Computed values

| Formula | Symmetry | experiment | Functional | V/N [Å³ per atom] |
|---|---|---|---|---|
| KAu2F7 | C2/c | - | r²SCAN | 16.9 |
| FeZnLa₂O₆ | P2₁/c | - | r2SCAN+U | 12.1 |
| PdK₂O₂ | Immm | - | PBE | 16.9 |
| PrRhTe | I41md | - | r²SCAN | 24.5 |
| BiGd₄O₄Cl | Cmmm | - | r2SCAN+rVV10 | 19.2 |
| La2AgAl | Fm-3m | - | PBE | 28.3 |
| La₂AsTe | P6₃/mmc | - | r²SCAN | 32.2 |
| LaCaAs | P4/nmm | - | r2SCAN+rVV10 | 27.5 |
| AlLu₂Si₂ | Immm | volume 19.07 Å³/atom (diffraction) | PBE | 19.1 |
| Sc₇Cl₁₂ | R3 | - | r²SCAN | 23.0 |
| ScLi₃O₃ | Pm-3m | - | r²SCAN | 10.3 |
| Cr₅As₃ | Pnma | - | r2SCAN+rVV10 | 15.6 |
| MoNCl3 | P-1 | volume 24.49 Å³/atom (diffraction) | r2SCAN+D4 | 25.0 |
| ZnCu₂O₃ | F222 | - | r2SCAN+rVV10 | 11.0 |
| CrBe₂F₇ | R-3 | - | r2SCAN+U | 13.0 |
| Mo₂Ag₂O₇ | P-1 | volume 13.36 Å³/atom (diffraction) | r2SCANh | 13.3 |
| CrTlF₄ | C2/c | - | r2SCAN+U | 14.6 |
| BePd₃Mn | Pm-3m | - | r²SCAN | 14.7 |
| FeGdF₆ | Fm-3m | - | PBE | 18.4 |
| vacancy-ordered double perovskite PbCs₂Cl₆ | Fm-3m | volume 31.57 Å³/atom (diffraction) | r2SCAN+U | 32.8 |
| VCaF₆ | Fm-3m | - | r2SCAN+U | 17.1 |
| In₄Pt₅Th₂ | I4/mmm | - | r²SCAN | 21.8 |
| WMnLiCl₆ | C2 | - | r2SCAN+U | 23.5 |
| Sn₃PbPd₂ | Fmm2 | - | r²SCAN | 21.8 |